At the r²SCAN+rVV10 level, the (100) facet of Mg2HfO4 (space group C2/m, #12) (slab thickness = 21.1 Å) shows a CBM depth below vacuum of 2.16 eV. According to PBEsol, the (101) facet of Y4Sc3 (space group I4/mmm, #139) (slab thickness = 3.4 Å) has a work function φ of 3.07 eV. At the PBEsol level, La3BiO3 (space group C2/m, #12) shows a calculated largest energy gap near the Fermi level of 0.531 eV and a calculated HOMO-LUMO energy gap ΔEHL of 0.531 eV. According to r²SCAN+SOC, LaIrZn (space group Imma, #74) (remark: doubtful: it relaxed to a cell whose proportions differ from the given one's by over 8%) has a N(E) within ~0.4 eV of EF of 0.620 states/eV per atom. At the r²SCAN+rVV10 level, a Zn substitutional on Ni (Zn_Ni) (next to 4 Co, 4 Fe and 4 Ni) in MnFeCo2Ni4 (space group P4mm, #99) (1-in-16 replacement) shows a N(E) within ~0.4 eV of EF of 0.696 states/eV per atom, a spin polarization ratio near the Fermi energy of -51.72 %, a total magnetic moment per cell of 49.11 Bohr magnetons and a maximum site-projected spin moment of 3.558 Bohr magnetons. At the PET-OMat-S (machine-learned potential) level, Cs3RbKNaAs2 (space group P3m1, #156) shows a bulk modulus of 10 GPa. At the r2SCAN level, the (001) surface of Ti6MoCo5 (space group Immm) (6.3 Å film) (remark: doubtful) shows a N(E) within ~0.2 eV of EF of 0.773 states/eV per atom, a spin polarization ratio near the Fermi energy of -17.64 % and a maximum site-projected spin moment of 1.288 Bohr magnetons. At the LDA level, CsAlSe2 (space group C2/c, #15) shows a calculated minimum direct band gap of 2.465 eV. At the r2SCAN level, W2C (space group P-31m) shows an a-axis length of 5.226 Å, a length of lattice vector c of 4.745 Å, a density of 16.85 g/cm³, an avg. NN distance rNN of 2.100 Å and a minimum atomic pair distance r_min of 2.095 Å. Experimentally, W2C (P-31m) has a = 5.184, c = 4.721 Å (ε-Fe2N type, powder, quenched from 2370-2670 K, neutron diffraction). Experimentally, W2C (phase not stated) has a density of 17.2 g/cm³ (298 K). According to r2SCAN, Ag4Hg2Sn2Se3S5 (space group P1, #1) (remark: doubtful: the gap is so narrow that the bands may be inverted) has a me* of 0.06 mₑ. According to BEEF-vdW, the (110) facet of Sc5CoAg4 (space group P4/mmm, #123) (slab thickness = 9.2 Å) (remark: doubtful: it includes the strain energy of another functional's geometry) has a γ_surf of 1.17 J m-2. According to r²SCAN+rVV10, a sheet of CrSeI (space group P21/m) (1 layer) has a net spin moment of 1.00 Bohr magnetons per atom. At the LDA level, the (110) facet of IrCoGe2 (space group Fm-3m, #225) (slab thickness = 8.5 Å) (remark: doubtful) shows a spin polarization ratio near the Fermi energy of -6.42 %. According to PBEsol, the (001) facet of Bi3GaO6 (space group P2_1/c, #14) (slab thickness = 8.1 Å) has an avg. NN distance rNN of 2.023 Å, a vertical distance between the film's topmost and bottommost nuclei of 7.617 Å and a minimum atomic pair distance r_min of 1.892 Å. According to r²SCAN+rVV10, a neutral vacant Te site (Va_Te) (site 2 of 4) in Mo2VReTe8 (space group Imm2, #44) (24-atom host supercell, chemical potentials taken from the elemental phases) (remark: doubtful: the cell, or its vacuum, may be too small for this result) has a defect formation enthalpy ΔHf of 1.96 eV. At the r²SCAN0 level, KYIn2I6 (space group R3, #146) shows a calculated largest energy gap near the Fermi level of 4.277 eV and a calculated HOMO-LUMO energy gap ΔEHL of 4.277 eV. According to r²SCAN+D3(BJ), a 2D sheet of ZrTi2Sn2Se10 (space group C2/m, #12) (2 layers thick) has a calculated minimum direct band gap of 0.515 eV. At the PBEsol level, the (100) facet of GaB2P3 (space group Imm2, #44) (slab thickness = 10.1 Å) shows a CBM depth below vacuum of 4.88 eV. According to PBEsol, the (100) surface of Al2BP2As (space group I-4m2) (9.1 Å film) has a work function φ of 5.00 eV. According to r²SCAN+D3(BJ), the (110) facet of Hf5In3 (space group P4/mmm, #123) (slab thickness = 4.3 Å) has a work function φ of 4.08 eV. According to HSE06, a S substitutional on N (S_N) in Al3BNP3 (space group Cm, #8) (with 25% sulfur) has a calculated largest energy gap near the Fermi level of 1.098 eV and a calculated HOMO-LUMO energy gap ΔEHL of 0.000 eV. At the MVS level, Ir substituting for Co in TiCoNiZn (space group F-43m) (1 in 8) (remark: doubtful) shows a total magnetic moment per cell of 7.981 Bohr magnetons and a maximum site-projected spin moment of 1.112 Bohr magnetons. According to LDA, an O substitutional on N (O_N) in epsilon-dititanium nitride (space group P4_2/mnm, #136) (1-in-8 replacement) (remark: doubtful: it includes the strain energy of another functional's geometry) has a substitution energy of -1.36 eV. At the PBEsol level, the (001) facet of MgPb2S3 (space group Immm, #71) (slab thickness = 12.2 Å) shows a calculated minimum direct band gap of 1.151 eV. At the PBEsol level, the (11-20) facet of TaWCN (space group P-6m2, #187) (slab thickness = 7.3 Å) shows a work function φ of 4.60 eV. According to LDA, an As substitutional on Cd (As_Cd) in wurtz-stannite Ag2CdSiS4 (1-in-4 replacement) (remark: doubtful) has a calculated largest energy gap near the Fermi level of 0.396 eV. When undoped Ag2CdSiS4 (Pmn21) is measured, the band gap is 2.56 eV (powder, diffuse reflectance). According to SevenNet-l3i5 (machine-learned potential), Ba2TlPCl2 (space group P-6m2, #187) (remark: without LO-TO splitting) has a highest optical phonon frequency at Γ of 252 cm-1. At the HSE06 level, the (100) facet of WMo2Al8 (space group C2/m, #12) (slab thickness = 4.5 Å) shows a work function φ of 3.98 eV. At the SCAN+rVV10 level, MnPtSe2S2 (space group P2/m) (remark: not the ground state) shows a net spin moment of 0.50 Bohr magnetons per atom. At the BEEF-vdW level, the neutral Sb self-interstitial (Sb_i) in BaIn4Sb2 (space group C2/m, #12) (28-atom host supercell, chemical potentials taken from the elemental phases) (remark: doubtful: it includes the strain energy of another functional's geometry) shows a defect formation enthalpy ΔHf of 1.34 eV. At the HSE06 level, Al substituting for Ga in Mg5GaSn (space group P4/mmm) (1 in 8) (remark: doubtful: it includes the strain energy of another functional's geometry) shows a substitution energy of 0.64 eV. According to r2SCAN, WNiIrCo (space group Ama2, #40) (remark: doubtful: the cells may be in different spin or electronic states, so their differences needn't come from the stated change) has a ΔE_mix vs. Ama2 WIr2Co and Ama2 WNi2Co of -9.819 meV/atom.